{"compound": "AgCu2PSe4", "space_group": "P-42m", "method": "PBEsol", "min. optical phonon freq. at Γ (imag. as negative) [cm⁻¹]": 23.27}
{"compound": "hafnium germanate", "space_group": "Cmmm", "method": "r²SCAN", "min. optical phonon freq. at Γ (imag. as negative) [cm⁻¹]": 140.9}
{"compound": "ReTa2", "space_group": "I4/mmm", "method": "PBEsol", "min. optical phonon freq. at Γ (imag. as negative) [cm⁻¹]": 153.6}
{"compound": "Ca3Ag3AsP2", "space_group": "P-6", "method": "LDA", "min. optical phonon freq. at Γ (imag. as negative) [cm⁻¹]": 77.81}
{"compound": "ZnSnPb5Se7", "space_group": "R3m", "method": "MACE-MPA-0 (machine-learned potential)", "min. optical phonon freq. at Γ (imag. as negative) [cm⁻¹]": -30.90}
{"compound": "NiCd6", "space_group": "R-3", "method": "SevenNet-l3i5 (machine-learned potential)", "min. optical phonon freq. at Γ (imag. as negative) [cm⁻¹]": 42.32}
{"compound": "AgAu4Pd", "space_group": "F-43m", "method": "EAM (force field)", "min. optical phonon freq. at Γ (imag. as negative) [cm⁻¹]": -38.28}
{"compound": "Zr2GeC MAX phase", "space_group": "P63/mmc", "method": "HSE06", "min. optical phonon freq. at Γ (imag. as negative) [cm⁻¹]": 77.68}
{"compound": "Mn3Ni5", "space_group": "I4/mmm", "method": "PBEsol", "min. optical phonon freq. at Γ (imag. as negative) [cm⁻¹]": 85.74}
{"compound": "C22F14", "space_group": "C2/m", "method": "rVV10", "min. optical phonon freq. at Γ (imag. as negative) [cm⁻¹]": 22.61}
{"compound": "AgPd2Sr2", "space_group": "Immm", "method": "r²SCAN", "min. optical phonon freq. at Γ (imag. as negative) [cm⁻¹]": 70.94}
{"compound": "Pd4CoFe3", "space_group": "P4/mmm", "method": "EAM (force field)", "min. optical phonon freq. at Γ (imag. as negative) [cm⁻¹]": 63.15}
{"compound": "B2 W0.5Mo0.5", "system": "+1% (001) biaxial strain", "method": "r²SCAN", "min. optical phonon freq. at Γ (imag. as negative) [cm⁻¹]": 180.9}
{"compound": "Ga3MgSr2", "space_group": "Cm", "method": "MACE-MPA-0 (machine-learned potential)", "min. optical phonon freq. at Γ (imag. as negative) [cm⁻¹]": 71.14}
{"compound": "ZnPbTe2", "space_group": "R3m", "system": "+1% (0001) biaxial strain", "method": "HSE06+D3", "min. optical phonon freq. at Γ (imag. as negative) [cm⁻¹]": 19.53}
{"compound": "CaGa2Se2Te2", "space_group": "Cccm", "method": "HSE06", "min. optical phonon freq. at Γ (imag. as negative) [cm⁻¹]": 35.90}
{"compound": "Pd3CrAs2", "space_group": "Ibam", "method": "PBEsol", "min. optical phonon freq. at Γ (imag. as negative) [cm⁻¹]": 49.17}
{"compound": "MoTa3C4", "space_group": "I4/mmm", "method": "PBEsol", "min. optical phonon freq. at Γ (imag. as negative) [cm⁻¹]": 145.3}
{"compound": "TiGe", "space_group": "Cmmm", "method": "r²SCAN", "min. optical phonon freq. at Γ (imag. as negative) [cm⁻¹]": 92.12}
{"compound": "Bi2S2Te", "space_group": "I4/mmm", "method": "PET-OMAD-S (machine-learned potential)", "min. optical phonon freq. at Γ (imag. as negative) [cm⁻¹]": -47.60}
{"compound": "NiCo3Zr2Si4", "space_group": "C222", "method": "PBEsol", "min. optical phonon freq. at Γ (imag. as negative) [cm⁻¹]": 132.1}
{"compound": "Ir2Pd3RuSi3", "space_group": "Amm2", "method": "PET-OMat-S (machine-learned potential)", "min. optical phonon freq. at Γ (imag. as negative) [cm⁻¹]": 57.80}
{"compound": "Mn2PbCl6", "space_group": "P-31m", "method": "PET-OMat-S (machine-learned potential)", "min. optical phonon freq. at Γ (imag. as negative) [cm⁻¹]": 45.27}
{"compound": "TiSiC2", "space_group": "P-4m2", "method": "PET-MAD-S 1.6 (machine-learned potential)", "min. optical phonon freq. at Γ (imag. as negative) [cm⁻¹]": 294.2}
{"compound": "ordered Cd0.2Zn0.8S0.6Se0.4", "space_group": "I-4m2", "method": "Stillinger-Weber (force field)", "min. optical phonon freq. at Γ (imag. as negative) [cm⁻¹]": 59.61}
{"compound": "Sr3ZnS4", "space_group": "P4/mmm", "method": "PET-OMat-S+D3(BJ) (machine-learned potential)", "min. optical phonon freq. at Γ (imag. as negative) [cm⁻¹]": -164.2}
{"compound": "AuCuCo6", "space_group": "P2/m", "method": "EAM (force field)", "min. optical phonon freq. at Γ (imag. as negative) [cm⁻¹]": 61.39}
{"compound": "beta-lithium phosphate", "space_group": "Pmn21", "system": "uniaxial [100] strain of -1%", "lab value": "unstrained Li3PO4 (Pmn21): refractive index 1.567 (at 589 nm, greatest principal value, optical mineralogy)", "method": "PBEsol", "min. optical phonon freq. at Γ (imag. as negative) [cm⁻¹]": 154.5, "direction-averaged optical dielectric constant": 2.576, "static refractive index n(0) averaged over directions": 1.605}
{"compound": "La5BaSe8", "space_group": "I-4", "method": "PBEsol", "min. optical phonon freq. at Γ (imag. as negative) [cm⁻¹]": 67.87}
{"compound": "W8Ta2Zr", "space_group": "C2/m", "method": "EAM (force field)", "min. optical phonon freq. at Γ (imag. as negative) [cm⁻¹]": 92.79}
{"compound": "CrZrHf2N4", "space_group": "Pmmm", "method": "PBEsol", "min. optical phonon freq. at Γ (imag. as negative) [cm⁻¹]": 117.2}
{"compound": "NaPbCoH6", "space_group": "Cm", "method": "MACE-MPA-0 (machine-learned potential)", "remark": "doubtful: it relaxed to a cell whose proportions differ from the given one's by over 8%", "min. optical phonon freq. at Γ (imag. as negative) [cm⁻¹]": 93.47}